[r2SCAN] Mg4IrPtAl2 (P-6m2, hexagonal), +2% biaxial strain in (0001), no Poisson relaxation (remark: doubtful): strain energy per atom = 12.20 meV atom⁻¹
[r2SCAN] Zr3ReAl3Si2 (P-62m, hexagonal): bulk elastic modulus = 139 GPa
[r²SCAN+rVV10] Pb3CdSe4 (Amm2, orthorhombic), at 4 GPa: mean atomic volume = 25.3 Å3/atom
[r2SCAN] Cd4SnSiO8 (P2/m, monoclinic): electron effective mass = 0.20 m_0
[RPA@r²SCAN] HfBr2I2 (Cmmm, orthorhombic): ΔHf = -1.39 eV/atom
[r2SCAN] β-tin Si (I41/amd): D(E) averaged from about 0.4 eV below to about 0.4 eV above EF = 0.335 states/eV per atom
[PBEsol] ZnHfO3 (R3c): elastic modulus C13 = 128.5 GPa, elastic modulus C33 = 258.4 GPa, elastic modulus C44 = 79.72 GPa, VRH Poisson's ratio = 0.315, polycrystalline longitudinal elastic wave velocity vl = 5.875 km s⁻¹, aggregate shear-wave velocity VS = 3.052 km s⁻¹
[HSE06] In6PBi2Sb3 (Cm): D(E) averaged from about 0.4 eV below to about 0.4 eV above EF = 0.053 states/eV per atom
[PET-OMAD-S (machine-learned potential)] VMo3B4 (Cmc2_1, orthorhombic), Cmc21 ordering, 40% unlike pairs: ΔHf = -0.65 eV/atom
[HSE06@PBE] LiLuF4 (I4_1/a, tetragonal), initial space group C2/c: calculated E_gap = 10.29 eV [experimental value: band gap = 11.0 eV (scheelite)]
[HSE06] Al5P2AsSb2 (Imm2), at 3 GPa: calculated minimum vertical band gap = 1.506 eV
[SevenNet-l3i5 (machine-learned potential)] ordered SnS0.2Te0.8 (R3m, rhombohedral), (11-20) biaxial strain, ε = +2%: mean atomic volume = 32.2 Å3/atom
[r2SCAN] InAsO4 (P2_1/c, monoclinic): ΔHf = -1.54 eV/atom [experimental value: InAsO4 (phase not stated): formation enthalpy = -233.8 kcal/mol (298 K)]
[MS-PBEl] CsRbSb2O5 (P1, triclinic), in the CsRbBi2O5 lattice: electron effective mass = 1.67 m_0
[GFN1-xTB (tight binding)] zinc-blende Si0.5Sn0.5, +1.5% biaxial strain in (111), no Poisson relaxation (remark: without LO-TO splitting): highest-frequency Γ mode without LO–TO splitting = 348 cm^-1
[PBEsol] GdMn2Si2 (I4/mmm), +1.6% biaxial strain in the (001) plane: net magnetic moment μ = 2.08 μB per atom [experimental value: unstrained GdMn2Si2 (tetragonal ThCr2Si2-type, I4/mmm): saturation moment per atom = 0.9 μB (5 K, vibrating sample magnetometry)]
[HSE06] Hf2WAl2Ga (C2/m, monoclinic), +2.25% [001]/[010] shear strain: D(E) averaged from about 0.2 eV below to about 0.2 eV above EF = 0.437 states/eV per atom, strain energy per atom = 2.686 meV atom⁻¹, tangential stress = 2.212 GPa
[mBEEF] Na2TlBr3 (Immm, orthorhombic): hole effective mass (harmonic mean over directions) = 0.759 m_0
[r2SCAN] Zr4AgIn3 (P4/mmm, tetragonal): volumetric mass density = 7.938 g/cc, mean NN distance = 3.084 angstrom, unit cell dimension a = 3.139 angstrom, c-axis lattice parameter = 17.35 angstrom, average distance from the Ag site to its 12 nearest neighbors = 3.052 angstrom
[PBEsol] MnFe (Pm-3m): unit cell dimension a = 2.772 angstrom, volumetric mass density = 8.636 g/cc, mean NN distance = 2.401 angstrom
[SOGGA11] Cs2NaTiCl6 (Fm-3m, cubic), at 3 GPa: mean atomic volume = 31.7 Å3/atom
[r2SCAN] Mg4ScAlO7 (P6_3/mmc, hexagonal): calculated E_gap = 4.22 eV
[PET-MAD-S 1.6 (machine-learned potential)] MoPd7 (I4/mmm, tetragonal): lowest optical-branch frequency at the BZ center (negative for an imaginary mode) = 99.83 cm^-1
[LDA] Ba2PtF6 (I4/mmm, tetragonal) (remark: doubtful: a missing or small moment may come from starting with too little spin, or none): D(E) averaged from about 0.2 eV below to about 0.2 eV above EF = 0.121 states/eV per atom